Calculated properties

BePt (Pnma, #62) by r2SCAN -> V/N 12.0 Å3/atom
heterosite ferric phosphate by r2SCAN+rVV10 -> mass density 3.72 g cm⁻³, atomization energy per atom 5.46 eV atom⁻¹ [measured: density 3.672 g/cm³ (heterosite, calculated from X-ray cell)]
ZnRh2Mn (Fm-3m, #225) by r2SCAN -> V/N 13.5 Å3/atom
Ni3MgO6 (R3, #146) by r2SCAN -> mass density 5.41 g cm⁻³, atomization energy per atom 4.69 eV atom⁻¹
PbEuLi2 (Fm-3m, #225) by r2SCAN -> V/N 22.6 Å3/atom
KHfH5 (P4/n) by PBE -> mass density 4.89 g cm⁻³, energy relative to the most stable decomposition products -69 meV per atom, atomization energy per atom 2.99 eV atom⁻¹
ReWB4 (P-6m2, #187) by r2SCAN -> V/N 9.3 Å3/atom
CaSnS2 (P4/nmm) by HSE06 -> theoretical direct band gap 0.78 eV
LuTaO4 (P4/nbm) by r2SCANh -> V/N 10.8 Å3/atom [measured: LuTaO4 (P2/c): volume 11.92 Å³/atom (diffraction)]
Mo2VN3 (P63/mmc, #194) by r2SCAN -> net spin moment 0.00 μ_B/atom
GaCuKF6 (P4mm, #99), bands: r2scan by constrained RPA (on r2SCAN's bands without spin) -> partially screened Coulomb interaction U of the frontier d bands (cRPA) 5.5 eV, cRPA Hund's coupling J for the frontier d bands 0.63 eV, U/W (cRPA, frontier d bands) 2.52, energy needed to transfer an electron from one ion to another, normalized by its orbitals' broadening from hopping 3.27
Sr2BN5 (P-6m2, #187), start: HSE06 by derived from G0W0 from HSE06 -> ΔE_g (G₀W₀ − HSE06) 1.26 eV
CdAs2O6 (cadmium metaarsenate) (C2/m, #12) by r2SCAN+rVV10 -> enthalpy of formation -1.27 eV atom⁻¹
LiPN2 (I-42d, #122) by r2SCAN -> enthalpy of formation -0.94 eV atom⁻¹
RuB (P-6m2) by r2SCAN -> mass density 9.24 g cm⁻³, energy relative to the most stable decomposition products -58 meV per atom, atomization energy per atom 6.60 eV atom⁻¹, total DOS at the Fermi energy 0.25 per eV per atom
AlOsMn (P3m1, #156) by r2SCAN -> net spin moment 0.00 μ_B/atom